Calculated properties

r²SCAN predicts that CaPd6Sn6 (C2/m) has a density of states within about 0.4 eV of the Fermi level of 0.398 states/eV per atom.

evGW@r2SCAN predicts that Ba3SiO5 (I4/mcm) has a calculated widest gap near the Fermi level of 5.526 eV and a calculated gap between filled and empty levels of 5.526 eV.

TASK predicts that SiBiTe3 (P-31m) has a calculated band gap of 1.45 eV. In the lab, SiBiTe3 (R-3) shows a band gap of 0.25 eV (infrared absorption edge).

PBEsol gives a (11-20) slab of Ti3MoC4 (R-3m) (4.6-Å-thick slab) a density of states within about 0.2 eV of the Fermi level of 0.515 states/eV per atom.